Computed values

Within PBEsol, CsTl2NbSe4 [I-42m] is found to have a formation energy of -0.72 eV atom⁻¹.

ordered ZrIn₀.₅Ga₀.₅ [P4/mmm] was studied in PET-OMat-S (machine-learned potential) (remark: without LO-TO splitting), where its top zone-centre optical mode equals 211 1/cm.

PbThNa₂SeS₃ [Pm] was studied in PBEsol, where its lowest optical phonon frequency at Γ (imaginary shown as negative) equals 42.56 1/cm, its ⟨ε_∞⟩ equals 6.428 and its n_∞ (orientational average) equals 2.535.

Within LDA, ScPtZn [P-62m] (remark: doubtful: it includes the strain energy of another functional's geometry) is found to have a formation energy of -0.89 eV atom⁻¹.

PbMgF₆ [Fm3̄m] was studied in PBEsol, where its ν (Hill average) equals 0.302, its longitudinal wave velocity of the polycrystalline aggregate equals 5.161 km/s, its shear sound speed (polycrystalline) equals 2.749 km/s and its Debye temperature from elastic constants equals 358.5 K.

Li [Im-3m] (-1.2% uniaxial strain along [001]) was studied in r2SCAN, where its V/N equals 21.0 Å^3/atom. When unstrained Li (Im-3m) is measured, the volume is 21.61 Å³/atom (293 K, diffraction).

Within r2SCAN+rVV10, GaInTe₃ [Cmc2₁] is found to have a computed bandgap of 0.79 eV.

Within MS-B86bl, GaIr₂Mg [Fm3̄m] is found to have an electronic DOS in a window of about ±0.2 eV centered on the Fermi energy of 0.289 states/eV per atom and a ⟨v_F⟩ of 8.909 10⁵ m/s.

Within r2SCAN, Ag₂ScYSr₂Se₆ [Cm] (remark: without LO-TO splitting) is found to have a top zone-centre optical mode of 238 1/cm.

ordered Sc₀.₂₅Ga₀.₂₅Al₀.₅N [P4mm] (pressurized to 4 GPa) was studied in HSE06, where its computed direct gap E_g,dir equals 1.867 eV.

InPdMg₅ [P4/mmm] was studied in HISS, where its C33 equals 75.06 GPa, its C44 equals 38.64 GPa, its ν (Hill average) equals 0.244, its longitudinal wave velocity of the polycrystalline aggregate equals 4.920 km/s, its shear sound speed (polycrystalline) equals 2.862 km/s and its Debye temperature from elastic constants equals 340.6 K.

zircon-type yttrium vanadate was studied in SG4, where its V/N equals 13.2 Å^3/atom. Experiment gives YVO4 (I41/amd) a volume of 13.28 Å³/atom (diffraction).

silver(I) metaphosphate [C2/m] was studied in PBEsol+D3(BJ), where its computed direct gap E_g,dir equals 0.689 eV.

Within r2SCAN, ordered Sc₀.₅In₀.₅N [Pmmn] (uniaxial [001] strain of -2%) is found to have a lowest optical phonon frequency at Γ (imaginary shown as negative) of 124.1 1/cm, an average κ_L at room temperature of 14.21 W/m-K and a mean κ_lat of the monoisotopic crystal at room temperature of 14.22 W/m-K.

PtRhRuNb [Pmmm] was studied in r2SCAN, where its λ_ep equals 0.262 and its electronic MFP λ_e (T = 300 K) equals 12.67 nm.

Cu₃AsTe₄ [I4̄2m] (uniaxial [100] strain of -2%) was studied in PBEsol, where its electronic DOS in a window of about ±0.2 eV centered on the Fermi energy equals 0.387 states/eV per atom, its E_strained − E_unstrained equals 1.299 meV per atom and its uniaxial normal stress (compression negative) equals -0.774 GPa.

Within WC, NbWTiC3 [P3m1] (remark: doubtful: it includes the strain energy of another functional's geometry) is found to have a formation energy of 0.07 eV atom⁻¹.

ScLaS₂ [R3̄m] was studied in SevenNet-l3i5 (machine-learned potential), where its formation energy equals -2.01 eV atom⁻¹.

Within r2SCAN, Au₂WNb [Pmmm] is found to have an electronic DOS in a window of about ±0.2 eV centered on the Fermi energy of 0.801 states/eV per atom, a ⟨v_F⟩ of 4.710 10⁵ m/s, an isotropically averaged Drude plasma energy of 6.297 eV and a product of resistivity and electron mean free path, averaged over directions of 7.572 10⁻¹⁶ Ω m².

D022 Pd₃Ta [I4/mmm] was studied in PBEsol, where its basal-plane ρλ equals 14.02 10⁻¹⁶ Ω m² and its ρλ product along [001] equals 17.07 10⁻¹⁶ Ω m².

TaGaCaO₅ [C2/c] was studied in r2SCAN+D3(BJ), where its ⟨ε_∞⟩ equals 3.888 and its n_∞ (orientational average) equals 1.972.

BaLi₂AsP [I4mm] was studied in r2SCAN, where its lattice parameter along the a axis equals 4.496 Å, its calculated density equals 4.074 g/cm³ and its mean nearest-neighbour distance equals 2.694 Å.

CaPd5 [P6/mmm] (on the lattice of SrPd5) was studied in PBEsol, where its computed bandgap equals 0.00 eV.

Li₃SbSe₄ [I4̄2m] was studied in TPSSh, where its computed bandgap equals 2.27 eV.